[r2SCAN+U] Ni2Gd2O5 (P4/mmm, No. 123): formation enthalpy = -2.39 eV/atom
[r2SCAN+U] VMnLiO4 (P4122, No. 91): net magnetic moment μ = 0.00 Bohr magnetons per atom
[DFT (r2SCAN)] Si2BP (R3m), (11-23) surface: γ_surf = 0.96 J m-2
[r2SCAN, static, by perturbation theory] chalcopyrite CaGeN2: maximum static SHG coefficient for parallel polarizations = 9.00 pm/V, static Kurtz–Perry effective NLO coefficient dKP = 6.589 pm/V
[phonons at Γ and the response to a field (r2SCAN+rVV10)] CuLa3GeSe7 (P63, No. 173): static dielectric constant εs (AMSET input) = 15.5, effective PO phonon energy ħω_PO = 22 meV
[r2SCAN+rVV10] Ta3Nb (Fm-3m), (331) surface: γ_surf = 2.98 J m-2
[Meep, on r2SCAN] CdPt (P4/mmm, No. 123): extinction ratio of the wire grid at 365 nm = 22.1 dB, wire-grid polarizer transmittance at 365 nm = 65 %
[DFT (r2SCAN)] MoTiB2 (Amm2, No. 38): lowest principal value of ρe-ph at 300 K from r2SCAN with any correction for spin-orbit interaction = 11.69 μΩ-cm
[DFT (r2SCAN)] Pt3Ru (P4/mmm, No. 123): mass density = 19.22 g/cm^3, decomposition energy (negative if stable) = 3 meV per atom, E_coh per atom = 5.85 eV/atom, electronic density of states at the Fermi level N(EF) = 1.19 per eV per atom
[DFT (r2SCAN)] Ni13Fe3 (P4/mmm, No. 123): average volume per atom = 10.8 Å3/atom
[DFT (r2SCAN)] TiSe2O6 (P21/c, No. 14): average volume per atom = 16.1 Å3/atom [experiment: volume = 13.75 Å³/atom (diffraction)]
[r2SCAN+rVV10] SnIn5As3Te (P1, No. 1): net magnetic moment μ = 0.00 Bohr magnetons per atom
[rev-vdW-DF2] SnZrSe4 (P2/m, No. 10): net magnetic moment μ = 0.00 Bohr magnetons per atom
[Boltzmann equation in r2SCAN+rVV10] HfMgN2 (I41/amd, No. 141): wave-like tunneling fraction of the lattice thermal conductivity at 300 K from the Boltzmann transport equation with r2SCAN = 1.76 %, r2SCAN BTE mode-averaged phonon linewidth normalized by frequency at 300 K = 1.50 %, isotropically averaged lattice contribution to the thermal conductivity at 300 K (vdW-corrected r2SCAN) = 17.1 W/mK
[optB86b-vdW] NO2PtF6 (Cmmm, No. 65): formation enthalpy = -1.06 eV/atom
[DFT (r2SCAN)] LiGaO2 (Pna21): maximum directional lattice thermal conductivity at 300 K from the Boltzmann transport equation with r2SCAN = 23.31 W/mK, lattice thermal conductivity enhancement on isotopic purification at 300 K (r2SCAN) = 2.04 %
[G0W0 from r2SCAN] V3Ta (Fm-3m, No. 225), start: r²SCAN: hot-electron lifetime at 2 eV (G0W0) = 6.3 fs, G0W0 electron inelastic scattering length at 2 eV = 2.2 nm, τh at 2 eV (G₀W₀) = 2.6 fs, hole λ_inel (2 eV, G₀W₀) = 0.8 nm, G0W0 electron inelastic scattering length at 5 eV = 0.5 nm
[DFT (r2SCAN)] TaYN2 (Pnma, No. 62): net magnetic moment μ = 0.00 Bohr magnetons per atom
[r2SCANh] GaInMgO4 (P4122, No. 91): static relative permittivity = 9.2
[r2SCAN+rVV10] spinel SnInCuS4 (011) surface (Imma, No. 74) (remark: may be polar): γ_surf = 0.72 J m-2
[DFT (r2SCAN)] Ca5Sb2Te2 (C2/m, No. 12): formation enthalpy = -1.39 eV/atom
[r2SCAN+rVV10] spinel Sc2MgTe4: modulus of rigidity (G) = 16 GPa, modulus of elasticity = 44 GPa
[r2SCAN+rVV10] In4IrLi3 (I4/mmm, No. 139): average volume per atom = 17.3 Å3/atom
[DFT (r2SCAN)] Pd2SmGe (201) surface (Pnma, No. 62): E_vac − EF = 3.84 eV
[Boltzmann equation in the hybrid HSE06] ZnAl2GeN4 (I-42m): HSE06 BTE fraction of phonon thermal conductivity arising from intermode tunneling at 300 K = 0.20 %, max/min LTC anisotropy at 300 K (DFT-HSE06 + BTE) = 1.11, lattice thermal conductivity along the least conductive direction at 300 K (BTE, HSE06) = 75.46 W/mK, mean relative phonon linewidth at 300 K (BTE, HSE06) = 0.43 %, average lattice thermal conductivity at 300 K (HSE06) = 80.8 W/mK
[DFT (r2SCAN)] Al3Sc9N2 (P-3m1, No. 164): computed Eg = 0.00 eV
[a fit to the RPA's screening (on r2SCAN's bands)] α-dimagnesium silicate: screening parameter μ = 1.44 Å⁻¹
[DFT (PBEsol)] BaCuSn2 (Cmcm): net magnetic moment μ = 0.00 Bohr magnetons per atom
[hybrid DFT (HSE06)] Cd2In2O5 (R3m): computed Eg = 1.60 eV
[DFT (r2SCAN)] Ta2SrSb2O9 (105) surface (I4/mmm, No. 139): ionisation energy = 6.39 eV
[r2SCAN+rVV10, without spin-orbit coupling, over all directions] ZnMgS2 (I-42d, No. 122): me* = 0.25 m_e
[DFT (r2SCAN)] BiLa3O6 (Ia-3, No. 206): formation enthalpy = -3.06 eV/atom